Calculated properties

With PBE+U, we obtain for Ca3VRhO6 (R-3c) a volume of 12.2 Å³ per atom. With PBEsol, we obtain for cristobalite-type BAsO4 (I-4) a volume of 11.6 Å³ per atom. When BAsO4 (I-4) is measured, the volume is 11.26 Å³/atom (diffraction). With PBE, we obtain for tetragonal Co-Ru-Al compound CoRuAl2 (No. 123) a volume of 12.7 Å³ per atom. Calculations on tetragonal Ruddlesden–Popper La4310 (uniaxially strained by +1.5% along [001]) with SevenNet-l3i5 (machine-learned potential) yield a volume of 12.5 Å³ per atom. In experiments on unstrained La4Ni3O10 (Cmce), the volume is 12.16 Å³/atom (diffraction). With PBEsol, we obtain for hexagonal InAl2N3 (indium aluminum nitride) (No. 186) a volume of 12.1 Å³ per atom. Calculations on CdAg (Pm-3m) with vdW-DF-C09 yield a volume of 18.1 Å³ per atom. Measurements on it find a volume of 18.46 Å³/atom (diffraction). With PET-OMat-S+D3(BJ) (machine-learned potential), we obtain for orthorhombic Hg2Cd2SeSTe2 (No. 25) (-0.5% equibiaxial strain in (001)) a volume of 30.9 Å³ per atom. With PBE, we obtain for tetragonal Pb2HfTiO6 (lead hafnium titanium oxide) (No. 123) (P = 2.5 GPa) a volume of 13.3 Å³ per atom.